DFT results

Task: estimate the PBE result for hexagonal HfN [P63/mmc] (-1% biaxial strain in the (0001) plane) (remark: doubtful).
Answer: mean Fermi velocity 4.865 10⁵ m/s

Task: estimate the revPBE result for a sheet of PtO2.
Answer: hole mass (harmonic mean over directions) 2.607 m_e and mean in-plane Young's modulus of the sheet 126.2 N/m

Q: What does LDA give for monoclinic RuCo3Si8 [C2/m] (remark: doubtful: it includes the strain energy of another functional's geometry)?
A: The energy of formation is -0.5 eV per atom.

Q: What does GFN1-xTB (tight binding) give for monoclinic ordered AlP0.75As0.25 [Cm]?
A: The shear modulus (Hill average) is 35.85 GPa, the Young's modulus (Hill average) is 91.78 GPa, the Poisson's ratio (Hill average) is 0.280, the Vickers hardness (empirical estimate) is 5.413 GPa, the longitudinal speed of sound in a polycrystal is 6.629 km/s and the transverse speed of sound in a polycrystal is 3.663 km/s.

Q: What does PBE give for SnSi3Ge4 [P-4m2] (+1.6% uniaxial strain along [001], other dimensions held) (remark: doubtful: the gap is so narrow that the bands may be inverted)?
A: The mean electron mass is 0.13 electron masses.

Task: estimate the PBEsol result for monoclinic Ta3VO10 [Pm].
Answer: longest distance from Ta to its first shell of neighbours 2.235 Å

Q: What does LDA give for orthorhombic Ga3Al3Sb4As2 [Pmm2]?
A: The volume is 26 Å³ per atom.

Task: estimate the PET-OMat-S (machine-learned potential) result for cubic KOs2S6 [Fd-3m] (at 8 GPa).
Answer: volume 21 Å³ per atom

Q: What does LDA give for Cu [Fm-3m] (+1.6% biaxial strain in the (001) plane)?
A: The volume is 11 Å³ per atom.
Experiment gives unstrained Cu (Fm-3m) a volume of 11.49 Å³/atom (180 K, diffraction).

Task: estimate the PBEsol result for tetragonal YLaSb2Te2 [P4mm].
Answer: energy of formation -1.2 eV per atom

Q: What does LDA give for a sheet of ZrSn2S6?
A: The ionization potential is 6.7 eV.

Task: estimate the PBE result for cubic ordered EuHg0.5Cd0.5 [Fm-3m] (on the lattice of Eu2HgIn).
Answer: mean distance to the nearest neighbour 3.396 Å and mean distance from the Cd site to its 8 nearest neighbours 3.396 Å

Task: estimate the HSE06 result for orthorhombic Bi2S3 (+1.2% biaxial strain in the (001) plane).
Answer: calculated smallest direct gap 2.027 eV
When Bi2S3 (Pnma) is measured, the smallest direct gap is 1.7 eV (electrodeposited film).

Q: What does HSE06@PBE give for paraelectric LiNbO3 (-2% biaxial strain in the (11-20) plane)?
A: The calculated band gap is 4.5 eV.
In experiments on unstrained LiNbO3 (R3c), the optical gap is 3.83 eV (optical absorption).

Q: What does PBEsol give for tetragonal ordered Nb0.25Ta0.75 [P4/mmm]?
A: The density is 14.97 g/cm³, the mean distance to the nearest neighbour is 2.840 Å, the lattice constant a is 4.632 Å, the lattice constant c is 3.286 Å and the mean distance from the Ta site to its 8 nearest neighbours is 2.840 Å.

Q: What does PBE give for spinel CdGa2O4 (remark: doubtful)?
A: The hole mass (harmonic mean over directions) is 1.404 m_e.

Task: estimate the PBE+D3(BJ) result for hexagonal In2SbI [P63mc].
Answer: elastic constant C13 8.29 GPa, elastic constant C33 24.13 GPa, elastic constant C44 2.98 GPa and Poisson's ratio (Hill average) 0.335

Q: What does LDA give for hexagonal Co4InTl [P-6m2]?
A: The energy of formation is 0.4 eV per atom.

Q: What does PBEsol+D3(BJ) give for trigonal In2SSe2 [P-3m1] (remark: doubtful: it includes the strain energy of another functional's geometry)?
A: The energy of formation is -0.5 eV per atom.

Task: estimate the PBEsol result for tetragonal ThZn4C4 [I4/m] (on the lattice of ThAl4C4).
Answer: density of states within about 0.2 eV of the Fermi level 0.730 states/eV per atom, elastic constant C11 181.2 GPa, elastic constant C12 136.1 GPa, elastic constant C13 129.4 GPa, elastic constant C33 253.6 GPa and elastic constant C44 11.41 GPa

Task: estimate the SevenNet-l3i5 (machine-learned potential) result for tetragonal Ba2SnNbO6 [P4/mmm] (remark: without LO-TO splitting).
Answer: top optical phonon 554 cm⁻¹

Q: What does MACE-MPA-0 (machine-learned potential) give for rhombohedral PbMgS2 [R-3m]?
A: The shear modulus (Hill average) is 31.78 GPa, the Young's modulus (Hill average) is 80.96 GPa, the elastic constant C11 is 92.99 GPa, the elastic constant C12 is 39.50 GPa, the elastic constant C13 is 40.47 GPa and the elastic constant C33 is 111.7 GPa.

Task: estimate the PET-OMat-S (machine-learned potential) result for monoclinic Ru2CoPtSi8 [P2/m].
Answer: lowest optical phonon at the zone centre (negative if imaginary) 49.41 cm⁻¹

Task: estimate the MACE-MPA-0 (machine-learned potential) result for trigonal ordered Hf1.5Zr0.5NbN3 [P-3m1].
Answer: shear modulus (Hill average) 116.7 GPa, Young's modulus (Hill average) 306.9 GPa, elastic constant C11 426.3 GPa, elastic constant C12 189.8 GPa, elastic constant C13 216.9 GPa and elastic constant C33 387.3 GPa